Computed values

MS2 gives As1 Hf1 Sb1 Zr1 (#156) a density of states within about 0.4 eV of the Fermi level of 0.289 states/eV per atom.
PBEsol+DMFT predicts that Hf1 N4 V1 Zr2 (#8) has a calculated band gap of 0.00 eV.
r²SCAN-L gives Au1 Ca1 Sb1 (#186) (ε_biax = +0.8% in the (10-10) plane) an energy relative to the unstrained cell of 0.700 meV/atom and a mean in-plane stress, positive in tension of 0.579 GPa.
PET-OMAD-S (machine-learned potential) gives Ga3 In2 Mg3 (#71) a bulk modulus of 47 GPa.
r2SCAN predicts that CdMoF6 (R-3) (on the lattice of ZnMoF6) has a magnetic moment of 0.25 μB per atom.
PET-MAD-S 1.6 (machine-learned potential) gives C2 Hf3 Sc1 Te2 (#164) (P-3m1 ordering, 0% unlike pairs) a formation energy of -1.02 eV per atom.
HSE06 gives MgLa3O (Pmmm) (remark: without LO-TO splitting) a highest zone-center phonon of 307 cm⁻¹.
HSE06 gives Be3 Ge4 Mg1 P8 (#5) (ε_biax = -2.25% in the (001) plane) a calculated band gap of 1.46 eV.
PBEsol predicts that C1 Na1 O5 Pu1 (#194) (ε_biax = +3.6% in the (11-20) plane) (remark: doubtful) has an electron effective mass of 4.87 electron masses.
PBEsol predicts that Cd1 Pb4 Se5 (#166) has a volume of 27.1 Å³ per atom.
HSE06 gives Fe2Al3Ga (C2) a calculated smallest direct gap of 1.123 eV.
optB88-vdW predicts that cobalt distannide (CoSn2) (#140) (uniaxial strain ∥ [001]: -2.25%) has a volume of 18.8 Å³ per atom. Experiment gives unstrained CoSn2 (I4/mcm) a volume of 18.42 Å³/atom (diffraction).